Calculated properties

DFT-PBEsol run on MnP-type nickel monosilicide finished: length of lattice vector a = 5.082 Å, b = 3.376 Å, c-axis lattice parameter = 5.506 Å, crystal density = 6.103 g/cm³, mean nearest-neighbour distance = 2.264 Å, d_min(Ni–any atom) = 2.264 Å; vs experiment: a = 5.175, b = 3.332, c = 5.609 Å (diffraction, on the paper's own axes), density 5.86 g/cm³ (B31 (MnP type))
DFT-PBE run on ordered Hg₀.₅Zn₀.₅Te [R3m, no. 160] finished: volume = 33.1 A^3/atom